Measurements on CaS (Fm-3m) find a zone-centre LO phonon of 342 cm⁻¹. rock-salt calcium monosulfide was studied in DFT (r2SCAN), where its maximum Gamma-point phonon wavenumber with the LO-TO correction equals 350 1/cm and its longitudinal optical phonon frequency at the Γ point equals 350 1/cm.
Experimentally, PrB6 (Pm-3m) has a volume of 10.00 Å³/atom (diffraction). Within vdW-DF-cx, PrB6 in Pm-3m is found to have a volume per atom of 10.1 A^3/atom.